First-principles data

Task: estimate the r2SCAN result for AsAl3N3Sb (space group Cm, #8) (in the unit cell of InAl3N3Sb).
Answer: N(E) within ~0.2 eV of E_F 0.086 states/eV per atom

Q: What does TPSS give for Ni6CoPt (space group Pmm2, #25)?
A: The net spin moment is 0.7 Bohr magnetons per atom.

Task: estimate the PBEsol result for RhZr3 (space group Pm-3n, #223) (in the unit cell of Nb3Rh).
Answer: average nearest-neighbour interatomic distance 2.627 Å and average of the 14 shortest interatomic distances from the Zr site 2.966 Å

Q: What does PET-OMat-S+D3(BJ) (machine-learned potential) give for BaFeTeO6 (space group P312)?
A: The B_0 is 90 GPa.

Q: What does rVV10 give for Nb2Br7Cl (space group Cm, #8) (remark: doubtful)?
A: The m_h* (harmonic average over directions) is 4.838 mₑ.

Q: What does r2SCAN give for NaAlSiSe4 (space group I-4)?
A: The volume is 27 Å³ per atom.

Task: estimate the r2SCAN result for lithium orthovanadate (space group P2/c, #13) (in the unit cell of Li3NbO4).
Answer: theoretical smallest direct gap 2.624 eV
When unstrained Li3VO4 (Pmn21) is measured, the optical gap is 3.87 eV (single crystal, UV-visible transmission edge).

Task: estimate the BEEF-vdW result for Au5Cu (space group P2/m, #10) (remark: doubtful: it includes the strain energy of another functional's geometry).
Answer: ΔH_f 0.0 eV/atom